Calculated properties

DD-RSH-CAM gives trirutile-type NiTa₂O₆ a calculated largest E_g near the Fermi energy of 4.919 eV, a calculated occupied-unoccupied gap of 4.919 eV and a largest local spin magnetic moment μ_spin of 1.828 μB. When NiTa2O6 (P42/mnm) is measured, the ordered moment is 1.93 μB (for Ni, at 2 K, by neutron diffraction, on a powder).
HSE06+D3(BJ) gives a neutral vacancy on the S sublattice (site 2 of 4) in triclinic AgPS₄ [P1̄] (36-atom supercell) (remark: doubtful: a hybrid seldom loses a moment, so this one has probably kept a false state from its start) a calculated largest E_g near the Fermi energy of 0.797 eV, a total magnetic moment per cell of 0.000 μB and a largest local spin magnetic moment μ_spin of 0.175 μB.
rVV10 predicts that Hg substituting for Ga (site 2 of 4) in Ga4Al4TeSe7 [P3m1] (1 in 16) (remark: doubtful: the moment doesn't fit the electron count, so bands are partly filled on this k-mesh) has a calculated largest E_g near the Fermi energy of 0.565 eV and a calculated occupied-unoccupied gap of 0.000 eV.
DFT-r2SCAN predicts that a neutral F interstitial in AgRhF4 [P21/c] (24-atom cell) has a calculated largest E_g near the Fermi energy of 0.843 eV and a calculated occupied-unoccupied gap of 0.000 eV.